First-principles data

Within DFT (PBEsol), SnGe₃ (space group R3m, no. 160) is found to have a V/N of 25.8 Å³ per atom. Within rev-vdW-DF2, Li2AgAuS2 (space group C2/m) (remark: doubtful: it includes the strain energy of another functional's geometry) is found to have an energy of mixing ΔE_mix (reference states: LiAgS and LiAuS, both in space group Cmme) of -12.59 meV per atom. rock-salt SnTe (space group Fm-3m) was studied in r2SCAN meta-GGA, where its polycrystalline shear modulus in the Voigt-Reuss-Hill approximation equals 30.75 GPa, its E_VRH equals 74.87 GPa, its C11 equals 126.9 GPa, its C12 equals 2.76 GPa, its C44 equals 18.42 GPa and its Hill-averaged Poisson ratio equals 0.217. Measurements on it find a shear modulus of 20.8 GPa (isotropic average of measured elastic constants), a Young's modulus of 51.2 GPa (ultrasonic pulse echo), a C11 of 112.5 GPa (298 K), a C12 of 7.5 GPa (298 K), a C44 of 9.69 GPa (298 K) and a Poisson's ratio of 0.3 (ultrasonic pulse echo). SrCo2CuO4 (space group P4/mmm) was studied in PBEsol+SOC (remark: doubtful: the cell and its end members may not have kept one structure), where its energy of mixing ΔE_mix (reference states: SrCu₃O₄ and SrCo₃O₄, both in space group P4/mmm) equals 24.06 meV per atom. Within HSE06 hybrid DFT, CuAg₂W (space group P4/mmm, no. 123) (remark: doubtful: it includes the strain energy of another functional's geometry) is found to have a formation energy of 0.51 eV atom⁻¹. Within PBEsol on HSE06 bands + SOC, chalcopyrite CdSnP2 (space group I-42d) is found to have a direction-averaged μe at 300 K of 4256 cm²/Vs, an electron mobility perpendicular to the c axis at 300 K of 4126 cm²/Vs, a μn (∥ c, T = 300 K) of 4517 cm²/Vs, a p-type carrier mobility at 300 K (orientational average) of 278.3 cm²/Vs, an in-plane (ab) hole mobility at 300 K of 230.2 cm²/Vs and a hole mobility μh along [001] at 300 K of 374.4 cm²/Vs. In the lab, CdSnP2 (I-42d) shows an electron mobility of 2000 cm²/(V s) (chalcopyrite, single crystal, 1e+17 carriers per cm³, n-type, nominally pure, solution-grown, typical value) and an electron mobility of 2000 cm²/(V s) (chalcopyrite, n-type). BeInAlS4 (space group I-4) was studied in r2SCAN meta-GGA, where its ρ_calc equals 3.156 g/cm3, its average distance from each atom to its closest neighbor equals 2.191 Å, its a-axis length equals 5.402 Å, its lattice parameter c equals 10.06 Å and its mean S–neighbor distance (3 nearest neighbors) equals 2.286 Å. CoTeI (space group Pmmn, no. 59) (pressure: 2 GPa) was studied in r2SCAN+rVV10, where its theoretical E_gap equals 0.00 eV. Within TASK, Pb3HgS4 (space group P4/mmm) is found to have a DOS within ~0.2 eV of EF of 0.037 states/eV per atom. Ti2VAlC2 (space group P3m1) was studied in DFT (PBEsol) (remark: doubtful), where its ρab (phonon-limited, 300 K) equals 28.16 μΩ·cm, its c-axis electron-phonon resistivity at 300 K equals 121.1 μΩ·cm, its electron-phonon interaction constant lambda equals 0.180 and its 300 K electron mean free path equals 9.367 nm. CuNi4Zn5 (space group P4/mmm) was studied in r2SCAN meta-GGA, where its ρab (phonon-limited, 300 K) equals 5.871 μΩ·cm, its c-axis electron-phonon resistivity at 300 K equals 3.495 μΩ·cm, its electron-phonon interaction constant lambda equals 0.159 and its 300 K electron mean free path equals 22.77 nm. Al₄PAs₂Sb (space group P4̄2m, no. 111) was studied in DFT-LDA, where its average electron effective mass equals 0.19 m0. GeHf₂C₃ (space group P3m1, no. 156) was studied in r2SCAN meta-GGA (remark: without LO-TO splitting), where its highest phonon wavenumber at q = 0 (without LO–TO splitting) equals 726 cm-1. RhIn2 (space group Cmc21) was studied in r2SCAN meta-GGA, where its a-axis length equals 3.037 Å, its lattice constant b equals 13.12 Å, its lattice parameter c equals 6.659 Å, its ρ_calc equals 8.322 g/cm3, its average distance from each atom to its closest neighbor equals 2.669 Å and its minimum first-shell coordination distance d_min of In equals 2.654 Å. Zn₃HgS₂Te₂ (space group P3m1, no. 156) was studied in DFT (PBEsol) (remark: without LO-TO splitting), where its highest phonon wavenumber at q = 0 (without LO–TO splitting) equals 310 cm-1. Within PET-OMAD-S (machine-learned potential), Lu₄S₂TeSeH₄ (space group C2/m, no. 12) is found to have a formation energy of -1.24 eV atom⁻¹.